{"compound": "hexagonal Ti4GaC2", "space_group": "P6_3/mmc, No. 194", "method": "DFT (r2SCAN)", "mass per unit volume [g/cc]": 5.04, "signed distance to the hull of all other phases (positive above) [meV/atom]": 43, "atomisation energy per atom [eV atom⁻¹]": 6.06, "D(EF) [per eV per atom]": 0.36}
{"compound": "Pd5SnSe2", "space_group": "I4/mmm", "method": "DFT (r2SCAN)", "lowest principal value of ρe-ph at room temperature from the r2SCAN functional [uOhm cm]": 34.45}
{"compound": "trigonal Sc2CoCuSn2", "space_group": "P3m1, No. 156", "method": "DFT (r2SCAN)", "modulus of elasticity in shear [GPa]": 55, "Young's modulus [GPa]": 136}
{"compound": "monoclinic NiMnP2O7", "space_group": "C2, No. 5", "method": "r²SCAN+U", "remark": "without LO-TO splitting", "highest Γ-point phonon frequency [1/cm]": 1120}
{"compound": "orthorhombic Sc3Cu4Ge4", "space_group": "Immm, No. 71", "method": "DFT (r2SCAN)", "mass per unit volume [g/cc]": 6.52, "atomisation energy per atom [eV atom⁻¹]": 4.54, "D(EF) [per eV per atom]": 0.195}
{"compound": "chalcopyrite magnesium silicon arsenide", "system": "temperature: 300, mass of: Mg, mass: 65.4", "method": "Boltzmann equation in r²SCAN, with Mg's mass set to 65.4", "orientation-averaged phonon thermal conductivity at room temperature from the Boltzmann transport equation using r²SCAN and a modified mass for one element [W/m-K]": 13.20, "largest eigenvalue of κ_lat (r2SCAN, phonon BTE, T = 300 K, one element's mass altered) [W/m-K]": 13.60, "minimum over directions of the lattice thermal conductivity κl at room temperature from r2SCAN Boltzmann transport with mass substitution on one element [W/m-K]": 12.40, "lattice thermal conductivity anisotropy κ_max/κ_min at room temperature with one element's mass changed (BTE, r2SCAN)": 1.10, "mean phonon thermal conductivity of the isotopically pure crystal at room temperature from the Boltzmann transport equation in r2SCAN, with the mass of one element altered [W/m-K]": 13.58, "average phonon linewidth-to-frequency ratio at room temperature from the r2SCAN Boltzmann transport equation with the mass of one element modified [%]": 0.60}
{"compound": "chalcopyrite copper gallium telluride", "method": "DFT (r2SCAN)", "mean sound velocity (Debye average) [km s⁻¹]": 2.41, "maximum sound velocity over all directions [km s⁻¹]": 4.22, "minimum sound velocity over all directions [km s⁻¹]": 1.76, "longitudinal acoustic impedance of the polycrystalline aggregate [MRayl]": 23.3, "Cahill–Watson–Pohl κL,min at room temperature [W/m-K]": 0.49, "measured": "mean speed of sound = 2.312 km/s (Debye average of the speeds of sound)"}
{"compound": "rhombohedral Ba2Te", "space_group": "R-3m, No. 166", "method": "DFT (r2SCAN)", "max. atomic moment [Bohr magnetons]": 0.06, "μ0M [T]": 0.00, "magnitude of the spin polarisation P at the Fermi energy [%]": 0.00, "lowest energy among non-FM spin configurations, referenced to FM [meV per magnetic atom]": -14}